Computed values

- rock-salt baria [Fm3̄m, No. 225]: PBEsol+SOC theoretical smallest direct gap 1.946 eV; vs expt.: smallest direct gap = 3.98 eV (NaCl type, single crystal, 2 K, direct gap at X point)
- Cu2InAlO4 [P-3m1], +3% biaxial strain in the (10-10) plane: DFT-HSE06 theoretical smallest direct gap 3.057 eV
- rhombohedral dibismuth triselenide [R3̄m, No. 166]: B3LYP theoretical smallest direct gap 0.950 eV; vs expt.: band gap = 0.3 eV (quintuple-layer structure, ARPES)
- Al₂S₂Te [I4₁md, No. 109], lattice fixed to that of Ga₂S₂Te: TPSS theoretical smallest direct gap 3.010 eV
- β-trisilicon tetranitride [P6₃/m, No. 176], +1.5% equibiaxial strain in (0001): DFT-PBE theoretical smallest direct gap 4.500 eV; vs expt.: unstrained Si3N4 (c (cubic), Fd-3m): band gap = 4.8 eV
- Mg2CdZnTe4 [P3m1]: PBE0@PBE theoretical smallest direct gap 2.677 eV
- tetragonal perovskite lead(II) titanate, under uniaxial strain of -0.75% in the [001] direction: GW (G0W0 from PBE) theoretical smallest direct gap 4.460 eV
- AlInP₂ [P4̄m2, No. 115], +1% [001] uniaxial strain, lateral dimensions fixed: GW (G0W0 from PBE) theoretical smallest direct gap 2.424 eV; vs expt.: Al0.5In0.5P (alloy, F-43m): smallest direct gap = 2.69 eV (film, 5 K)
- Al₃As₇Ga₄ [Cm, No. 8], ordered Cm structure with 52% unlike-atom pairs: HSE06@PBE theoretical smallest direct gap 1.814 eV
- yttrium orthoniobate (YNbO₄) [P4̄m2, No. 115]: PBE0@PBE theoretical smallest direct gap 4.800 eV; vs expt.: YNbO4 (monoclinic fergusonite, C2/c): band gap = 4.56 eV (powder, 300 K, diffuse reflectance)
- GeSi [R3̄m, No. 166]: GFN1-xTB (tight binding) (remark: doubtful: the gap is so narrow that the bands may be crossed or inverted) theoretical smallest direct gap 0.113 eV
- Ge₃N₈Zr₃ [Imm2, No. 44]: DFT-PBE theoretical smallest direct gap 1.093 eV
- AsSI [Pnma], +2% biaxial strain in the (001) plane, other dimensions held: GLLB-SC theoretical smallest direct gap 2.583 eV
- HfO₈Si₂Ti [I4̄m2, No. 119]: LAK theoretical smallest direct gap 3.102 eV
- AsB₂Sb [R3m, No. 160]: DFT-PBEsol theoretical smallest direct gap 1.382 eV
- CuAlF4 [Cmmm]: DFT-HSE06 theoretical smallest direct gap 2.959 eV
- Ge₅Si₃ [P3m1, No. 156]: GW (G0W0 from PBE) (remark: doubtful: the step to a band edge, which was taken from another method's bands, may not hold here) theoretical smallest direct gap 0.880 eV
- GeO₈Si₃ [C2, No. 5], at a pressure of 8 GPa: HSE06@PBE theoretical smallest direct gap 6.801 eV
- InGaN2 [R-3m]: HSE06@PBE theoretical smallest direct gap 1.657 eV; vs expt.: In0.5Ga0.5N (alloy, wurtzite, P63mc): band gap = 1.75 eV (film, 295 K, optical absorption)
- PtS₄Sn, sheet, isotropic in-plane strain of +3.6%: DFT-PBEsol theoretical smallest direct gap 1.704 eV
- HfO₅W [Amm2, No. 38]: HSEsol (remark: doubtful: the step to a band edge, which was taken from another method's bands, may not hold here) theoretical smallest direct gap 1.156 eV
- Cd3Mg3S5Se [Cm]: HSE06@PBE theoretical smallest direct gap 2.863 eV
- As₅GaIn₅P [P3m1, No. 156]: HSE03 theoretical smallest direct gap 0.309 eV
- cubic dimagnesium germanide: GW (G0W0 from PBE) theoretical smallest direct gap 1.769 eV; vs expt.: smallest direct gap = 1.64 eV